{"formula": "Bi1 P1 S4", "sg": "Ibca, orthorhombic", "xc": "r2SCAN+D3", "formation energy [eV per atom]": -0.4}
{"formula": "Ag5 Cs1 Te3", "sg": "P42/mnm, tetragonal", "xc": "optB88-vdW", "formation energy [eV per atom]": -0.3}
{"formula": "Si3 U1", "sg": "Pm-3m, cubic", "lab value": "formation enthalpy -130.6 kJ/mol (298 K)", "xc": "vdW-DF3-opt2", "formation energy [eV per atom]": -0.4}
{"formula": "C15 YIr2", "sg": "Fd-3m", "case": "on the r2SCAN structure", "lab value": "formation enthalpy -178 kJ/mol (give or take 0.029, by direct-synthesis calorimetry)", "xc": "RPA", "formation energy [eV per atom]": -0.8}
{"formula": "Heusler Co2MnSi", "sg": "Fm-3m, cubic", "lab value": "formation enthalpy -169.6 kJ/mol, or -0.4394 eV/atom (powder, 298 K, high-temperature direct synthesis calorimetry)", "xc": "vdW-DF3-opt2", "formation energy [eV per atom]": -0.4}
{"formula": "C15 TaV2", "sg": "Fd-3m", "xc": "optB86b-vdW", "formation energy [eV per atom]": -0.1}
{"formula": "Na2 O1", "sg": "Fm-3m, cubic", "lab value": "formation enthalpy -99.4 kcal/mol (anti-fluorite, 298 K)", "xc": "PET-OMat (a learned potential that was trained on PBE), at its own relaxed structure and not DFT's", "formation energy [eV per atom]": -1.2}
{"formula": "Cd1 Sb1", "sg": "Pbca, orthorhombic", "lab value": "formation enthalpy -15.1 kJ/mol (298 K)", "xc": "r2SCAN+rVV10, corrected for spin-orbit coupling", "formation energy [eV per atom]": -0.1}
{"formula": "Ca3Cr2Si3O12 garnet", "lab value": "formation enthalpy -3.1272 eV/atom (uvarovite, 298 K)", "xc": "r2SCAN+rVV10", "formation energy [eV per atom]": -3.2}
{"formula": "chalcopyrite CdSiAs2", "lab value": "formation enthalpy -74.5 kJ/mol", "xc": "DFT (LDA)", "formation energy [eV per atom]": -0.1}
{"formula": "CaC2-type LuC2", "lab value": "formation enthalpy -117 kJ/mol, or -0.404 eV/atom (298 K)", "xc": "DFT (PBEsol)", "formation energy [eV per atom]": -0.2}
{"formula": "RhAs3", "sg": "Im-3", "xc": "revPBE+D3", "formation energy [eV per atom]": -0.4}